Computed values

K₂ClBr (101̄0) in R3̄m, 5.1 Å thin film by DFT (LDA) → average nearest-neighbor distance ⟨d_NN⟩ 3.036 angstrom, slab thickness between the outermost nuclei 3.531 angstrom, minimum interatomic distance 2.980 angstrom
CaSeO₃ (110) in Pnma, 5.2 Å thin film by HSE06@PBE → electron affinity (EA) 1.36 eV
WGeSi (110) in I4mm, 11.5 Å thin film by PW91 → DOS within ~0.2 eV of E_F 0.587 states/eV per atom
sudovikovite (PtSe₂), Seᵢ⁰ center, biaxial ε_∥ = +2.4% on (0001), 27 atoms/cell by rev-vdW-DF2 → DOS within ~0.4 eV of E_F 0.350 states/eV per atom
titanium chromium nitride (Ti₂CrN₃) in I4/mmm, (110) facet, 4.2 Å thin film by DFT (LDA) (remark: doubtful: it includes the strain energy of another functional's geometry) → γ_surf 1.80 J/m2
W-Mo compound W₅Mo in Cmmm, (010) facet, 8.9 Å thin film by DFT-PBEsol → γ_surf 3.49 J/m2
magnesium cadmium sulfide (Mg₄CdS₅) in I4̄m2 by HSE03 → theoretical electronic band gap 3.59 eV
gallium aluminum arsenide (GaAl₄As₅) in I4̄ by DFT (r2SCAN) (remark: doubtful: it includes the strain energy of another functional's geometry) → enthalpy of formation -0.60 eV atom⁻¹
SiS₂ (001) in Pa3̄, 8.5 Å thin film by hybrid DFT (HSE06) (remark: doubtful: the cells may differ in a second way, such as a distortion that only some of them made, so their differences needn't come from the stated change) → electron affinity (EA) 3.39 eV
indium antimonide (InSb) in Imm2, (100) facet, 8.4 Å thin film by DFT-PBE → electron work function 4.38 eV [observed: InSb (F-43m): work function 4.77 eV (300 K, photoelectric emission)]
ZrWCS in P6̄m2 by DFT-PBEsol → DOS within ~0.4 eV of E_F 0.426 states/eV per atom
cesium manganese sulfide (Cs₂MnS₂) in Ibam, P_{S} center, dopant: P, 25% by DFT-PBEsol → unit-cell edge length a 7.154 angstrom, b-axis lattice constant 13.97 angstrom, unit-cell edge length c 6.341 angstrom, average distance from the impurity site to the 2 nearest atoms 2.339 angstrom, change in average atomic volume -0.043 %
Ge₃C in P4̄m2 by AM05 → theoretical electronic band gap 0.00 eV
FeTeS (010) in P2₁/c, 5.9 Å thin film by DFT-PBE (remark: doubtful) → average nearest-neighbor distance ⟨d_NN⟩ 2.272 angstrom, slab thickness between the outermost nuclei 4.882 angstrom, minimum interatomic distance 2.159 angstrom
Ti2CN in P-3m1, (10-10) surface, 5.2 Å film by DFT-PBE → DOS within ~0.2 eV of E_F 0.770 states/eV per atom
L12 PtNi3 in Pm-3m, (111) surface, 4.2 Å film by DFT (LDA) → DOS within ~0.2 eV of E_F 2.005 states/eV per atom, spin polarization near E_F -74.60 %, highest spin magnetic moment among all atomic sites 0.728 μ_B
Bi2Te in P-3m1, Fe substituting for Bi (site 3 of 4), 1 in 24 by DFT-PBE → DOS within ~0.4 eV of E_F 0.535 states/eV per atom, spin polarization near E_F -6.21 %, total magnetic moment per cell 2.235 μ_B, highest spin magnetic moment among all atomic sites 2.583 μ_B
spinel MgIn2O4 in Fd-3m, neutral H interstitial, 28-atom cell, from the pure elements by DFT-PBE → formation energy 1.28 eV
hafnium titanium silicide (HfTiSi₄) in F222 by DFT-PBE → DOS within ~0.2 eV of E_F 0.338 states/eV per atom
β-NaFeO2-type ZnGeN₂ by HSE06@PBE → theoretical direct gap E_g,dir 3.169 eV [observed: band gap 3.2 eV (powder, diffuse reflectance at room temperature)]
Mn in Fm-3m, (111) surface, 10.1 Å film by MEAM (force field) → γ_surf 1.33 J/m2
C11b NbSi₂ in I4/mmm by DFT (r2SCAN) → volume per atom 14.7 A^3/atom [observed: NbSi2 (P6222): volume 14.60 Å³/atom (diffraction)]
tantalum tungsten sulfide (TaWS₄) in P6̄m2, vanadium-for-tantalum substitution, substitution level 1/4 by rev-vdW-DF2 → DOS within ~0.4 eV of E_F 0.348 states/eV per atom, spin polarization near E_F -1.78 %, total magnetic moment per cell 0.913 μ_B, highest spin magnetic moment among all atomic sites 0.547 μ_B
vanadium niobium oxide (VNbO₄) in P2₁/c by SevenNet-0 (machine-learned potential) → volume per atom 11.7 A^3/atom